Computed values

Calculations on Zr2CsN3 [I4/mmm] with r2SCAN yield a magnetic moment of 0.00 μB/atom.
Calculations on VSeS [P3m1] with r2SCAN yield a density of 4.47 g/cm³, an energy above competing phases of 44 meV/atom, a cohesive energy of 4.32 eV/atom and a states at Fermi level of 0.29 per eV per atom.
Calculations on Rh2Pb3Te3 [R-3] with r2SCAN+rVV10 yield a volume of 27.3 Å³/atom.
With r2SCAN, we obtain for IrMnGe [P4/nmm] a largest atomic moment of 3.97 μB, a magnetisation of 0.00 T, a size of the spin polarisation at Fermi level of 0.0 % and a lead of parallel spins over the best other order of -47 meV per magnetic atom.
With PBEsol, we obtain for ZrNa2Ge2O7 [C2/c] a calculated least direct gap of 3.68 eV.
Calculations on pyrochlore aluminium trifluoride (no spin) with r2SCAN yield a formation energy of -3.85 eV/atom. When AlF3 (R-3c) is measured, the formation enthalpy is -1510.4 kJ/mol (single crystal, 298.15 K, fluorine combustion calorimetry).
With PBEsol, we obtain for L21 AlFeNi2 a volume of 11.4 Å³/atom.
With r2SCAN, we obtain for the (10-10) facet of InMgLa [P6_3/mmc] a surface energy of 0.88 J/m2.
Calculations on CaLaAu2Ge2 [P-3m1] with r2SCAN yield a bulk modulus of 72 GPa.
Calculations on sodium technetate(VII) (NaTcO4) [I-42m] with r2SCAN yield a formation energy of -1.74 eV/atom.
Calculations on Na2Cu2TeO6 [C2/m] with r2SCAN yield a largest atomic moment of 0.65 μB, a magnetisation of 0.00 T and a lead of parallel spins over the best other order of -15.3 meV per magnetic atom.
Calculations on ice IX (dihydrogen monoxide) with DD-r2SCANH yield an excess of the least direct gap over the band gap by DD-r2SCANH of 0.00 eV.
Calculations on NbVCl6 [P-31m] with r2SCAN+U+rVV10 yield a volume of 24.5 Å³/atom.
With HSE06, we obtain for NbK3S4 [I-43m] a calculated band gap of 3.12 eV.
With r2SCAN, we obtain for half-Heusler SnCoV a formation energy of -0.09 eV/atom.
With r2SCAN+U, we obtain for CoTcO3 [Fddd] a density of 6.19 g/cm³ and an energy above competing phases of 81 meV/atom.
Calculations on ScYH4 [P4/mmm] with r2SCAN yield a magnetic moment of 0.00 μB/atom.
Calculations on CrTl2Br4 [Cmce] with r2SCAN+U yield a density of 5.64 g/cm³ and an energy above competing phases of 22 meV/atom.
With PBEsol+DMFT at 1200 K with a fixed double counting, paramagnetic, we obtain for Fe3Co4Ga [Im-3m] (double counting: fixed, kelvin: 1200) a paramagnet's gap by DMFT of 0.0 eV, a paramagnet's largest lasting local moment along one axis by DMFT of 2.3 μB and a largest instantaneous local moment along one axis by DMFT of 2.62 μB.
Calculations on KAlSiO4 [P31c] with HSE06 yield a calculated band gap of 6.30 eV.
With optB86b-vdW, we obtain for TlAgS [Cmcm] a formation energy of -0.19 eV/atom. As measured, TlAgS (Pnma) has a formation enthalpy of -72.91 kJ/mol, or -0.2519 eV/atom (298 K, EMF).
Calculations on OsBaRb2O6 [R-3] with r2SCAN with spin-orbit coupling yield a band gap with spin-orbit coupling in r2SCAN of 1.30 eV.
Calculations on Al2Sr3As3P [C2] with r2SCAN+rVV10 yield a formation energy of -1.18 eV/atom.
Calculations on Li7N2F [R-3m] with r2SCAN yield a density of 1.55 g/cm³, an energy above competing phases of 68 meV/atom and a cohesive energy of 3.07 eV/atom.
Calculations on In5Ru4Np3 [P4/mmm] with PBE yield a largest atomic moment of 3.87 μB, a magnetisation of 0.43 T, a size of the spin polarisation at Fermi level of 50 % and a lead of parallel spins over the best other order of 3 meV per magnetic atom.
Calculations on LuLiNa2I6 [C2] with r2SCAN yield a formation energy of -1.48 eV/atom.
With r2SCAN, we obtain for BiHgBaK [P4/nmm] a formation energy of -0.75 eV/atom.
Calculations on Li3CrF6 [P-31m] with r2SCAN+U (remark: the magnetic order is undecided) yield a magnetic moment of 0.30 μB/atom.
With r2SCAN+U, we obtain for LiV2O5 [Cmcm] a largest atomic moment of 0.35 μB, a magnetisation of 0.00 T and a lead of parallel spins over the best other order of -12 meV per magnetic atom.
With r2SCAN, we obtain for Co2YB6 [Immm] a calculated band gap of 0.00 eV.
With the Bethe-Salpeter equation (on r2SCAN's bands), we obtain for TiSrLi2O4 [I-42m] a binding energy of the lowest singlet exciton by the Bethe-Salpeter equation of 1.860 eV, a height of the first bright exciton above the lowest singlet of 174 meV, a separation of the lowest singlet from the first that isn't dark of 174 meV and a height of the lowest singlet exciton above the lowest triplet of 268.6 meV.
With r2SCAN, we obtain for TaCo2B4 [P42/mmc] a magnetic moment of 0.00 μB/atom.